Simulation summary

PBE gives orthorhombic LaAsTe in Pnma, no. 62 ((001) biaxial strain, ε = +3.6%) a theoretical band-gap energy of 0.00 eV.
GFN1-xTB (tight binding) gives rhombohedral Ga3AlO6 in R3, no. 146 (+1.6% biaxial (10-10) strain at constant perpendicular cell length) a strain energy per atom of 4.631 meV/atom and a half-trace of the in-plane stress tensor (compression negative) of 4.266 GPa.
LDA predicts that TiVCd in I4mm has a theoretical band-gap energy of 0.00 eV.
PBE predicts that monoclinic Al3GaSc2N6 in C2/m, no. 12 has a directionally averaged hole effective mass (harmonic mean) of 0.432 m₀.
PBEsol predicts that gamma-Ta2Ba4O9 in P6_3/m, no. 176 ((0001) biaxial strain, ε = +2.4%) has a theoretical band-gap energy of 4.10 eV.
r2SCAN+D3(BJ) predicts that trigonal S (sulfur) in P3_221, no. 154 (+1.5% biaxial (0001) strain at constant perpendicular cell length) has a directionally averaged hole effective mass (harmonic mean) of 1.508 m₀, a strain energy per atom of 0.533 meV/atom and a half-trace of the in-plane stress tensor (compression negative) of 0.352 GPa.
PBEsol gives Ti7IrSi8 in Pm (+1% biaxial strain in the (001) plane, other dimensions held) a theoretical band-gap energy of 0.00 eV.
Experimentally, Sb (R-3m) has a volume of 30.21 Å³/atom (299 K, diffraction). PBE gives rhombohedral antimony a cell volume per atom of 31.8 A^3/atom.